Computed values

Q: What does DFT-r2SCAN give for alpha-quartz germanium dioxide (space group P3121) (+4.5% shear strain between [1-100] and [11-20])?
A: The static dielectric constant κ is 5.9.
In experiments on unstrained GeO2 (P42/mnm), the static permittivity is 14.5 (single crystal, in the basal plane, infrared reflectance).